First-principles data

| formula | symmetry | system | measured | theory | remark | result |
|---|---|---|---|---|---|---|
| Sr2HfRuO6 | C2/m | - | - | r2SCAN | - | lattice constant a 9.799 Å; lattice constant b 5.652 Å; lattice constant c 5.703 Å; density 7.109 g/cm³; mean distance to the nearest neighbour 2.111 Å; β of the conventional cell 125.5 ° |
| SnGe7 | P3m1 | +1.5% biaxial strain in the (0001) plane | - | PBEsol | - | strain normal to the (0001) plane -0.589 % |
| CsAgCrO3 | C2/c | - | - | PBE+U | - | volume 20 Å³ per atom |
| Sc3SnB | Pm-3m | at 6 GPa | Sc3SnB (Pm-3m) at ambient pressure: volume 19.10 Å³/atom (diffraction) | r²SCAN+rVV10 | - | volume 19 Å³ per atom |
| SiO2 | C2/c | - | SiO2 (α): density 2.6 g/cm³ | PBEsol | - | lattice constant a 8.919 Å; lattice constant b 4.973 Å; lattice constant c 8.890 Å; density 2.183 g/cm³; mean distance to the nearest neighbour 1.615 Å; β of the conventional cell 112.0 ° |
| Cd3HgSe2Te2 | Pmm2 | - | - | SCAN | - | calculated band gap 0.4 eV |
| zinc-blende SiGe | F-43m | - | Si0.5Ge0.5 (diamond-type random alloy, Fd-3m): highest zone-centre phonon 490 cm⁻¹ (film, 300 K, Raman scattering) | PBEsol | without LO-TO splitting | highest zone-center phonon frequency 406 cm⁻¹ |
| LuScB2S6 | R-3 | - | - | PET-OMat-S+D3(BJ) (machine-learned potential) | - | bulk modulus 75 GPa |